Calculated properties

HSE06 predicts that In$_{4}$Ca$_{2}$S$_{7}$O [No. 160] (remark: doubtful: it includes the strain energy of another functional's geometry) has a ΔE$_{mix}$ vs. Fd$\bar{3}$m CaIn$_{2}$O$_{4}$ and Fd$\bar{3}$m CaIn$_{2}$S$_{4}$ of 50.19 meV atom⁻¹.

r2SCAN gives Ga$_{2}$InN$_{2}$As [No. 156] (pressurized to 10 GPa) a change in cell volume of -7.234 %.

r2SCAN predicts that Al$_{2}$InNP$_{2}$ [No. 44] has a mean atomic volume of 18.3 Å3/atom.

PBEsol predicts that BeCd$_{4}$SeTe$_{4}$ [No. 119] has a hole eff. mass (directional harmonic avg.) of 0.181 mₑ, a shear modulus (VRH average) of 16.73 GPa, a modulus of elasticity (Hill average) of 44.81 GPa, an elastic stiffness c11 of 71.77 GPa and an elastic stiffness c12 of 26.07 GPa.

revM11 gives Ag2HgBr2I2 [P1] a computed minimum direct band gap of 6.689 eV.

PBEsol gives PbSr$_{3}$O$_{4}$ [No. 221] a CBM effective mass of 0.31 mₑ.

r2SCAN predicts that AlNb$_{2}$C MAX phase (remark: without LO-TO splitting) has a highest phonon wavenumber at q = 0 (without LO–TO splitting) of 633 cm⁻¹.

r2SCAN predicts that Co$_{2}$MoNb$_{2}$Ta [No. 42] has a room-temperature resistivity of 63.7 μΩ·cm.

r2SCAN gives KIrS2 [R-3m] a computed band gap of 0.00 eV.

PET-OMAD-S (machine-learned potential) gives Hg$_{4}$SSe$_{2}$Te [No. 12] (remark: without LO-TO splitting) a highest phonon wavenumber at q = 0 (without LO–TO splitting) of 176 cm⁻¹.

HSE06 predicts that Pd$_{2}$KH [No. 227] has a computed band gap of 0.92 eV.

PBEsol predicts that BiSb$_{3}$Nb$_{4}$O$_{16}$ [No. 1] (remark: doubtful: the cell isn't fully relaxed) has a CBM effective mass of 1.39 mₑ.

PET-OMat-S (machine-learned potential) gives RhV$_{2}$Si$_{2}$ [No. 127] a mean atomic volume of 13.4 Å3/atom.

PBEsol gives pyrite-type tin dioxide (+0.75% shear, axes [110] and [001]) (remark: without LO-TO splitting) a highest phonon wavenumber at q = 0 (without LO–TO splitting) of 631 cm⁻¹. In experiments on unstrained SnO2 (rutile (cassiterite), P42/mnm), the highest zone-centre phonon is 773 cm⁻¹ (Raman).

PBEsol gives Ta$_{3}$V [No. 123] (at the lattice parameters of VW$_{3}$) a near-Fermi-level density of states (DOS, window half-width ≈ 0.2 eV) of 1.364 states/eV per atom, a mean magnitude of the group velocity on the Fermi surface of 4.870 10⁵ m/s, a Drude plasma energy ħω_p averaged over directions of 9.032 eV, an ab-plane unscreened plasma frequency of 8.973 eV, an intraband plasma energy for polarisation parallel to the c axis of 9.150 eV and a (ρλ)_avg over directions of 3.790 10⁻¹⁶ Ω m².

SCAN gives Ta3TiC2 [Pm] a near-Fermi-level density of states (DOS, window half-width ≈ 0.2 eV) of 0.586 states/eV per atom.

PBEsol predicts that ZnLiAsO$_{4}$ [No. 82] has a Debye temperature derived from elastic moduli of 333.8 K.

r2SCAN gives η-Ti$_{3}$N$_{2}$ (pressurized to 10 GPa) a near-Fermi-level density of states (DOS, window half-width ≈ 0.2 eV) of 0.386 states/eV per atom.

HSE06 predicts that CuHfGeSi [No. 129] has a mean atomic volume of 15.7 Å3/atom.

rVV10 gives Hf3S2SeTe3 [R3] (-3% biaxial strain in the (0001) plane) a mean atomic volume of 26.4 Å3/atom.

PBEsol gives InLiP [No. 164] (remark: doubtful) an average electronic part of the relative permittivity of 10.37 and an orientationally averaged refractive index in the long-wavelength limit of 3.221.

PET-MAD-S 1.6 (machine-learned potential) gives Al$_{2}$Cd$_{3}$MgCa$_{6}$ [No. 107] a transverse sound velocity v$_{t}$ of the polycrystalline aggregate of 2.388 km/s and a Debye temperature derived from elastic moduli of 261.6 K.

LDA gives Na2AsPS4 [P1] a computed band gap of 1.21 eV.

PET-MAD-S 1.6 (machine-learned potential) gives Sc$_{4}$YLa$_{3}$Sb$_{4}$ [No. 107] (+3.6% shear, axes [001] and [100]) (remark: without LO-TO splitting) a highest phonon wavenumber at q = 0 (without LO–TO splitting) of 237 cm⁻¹.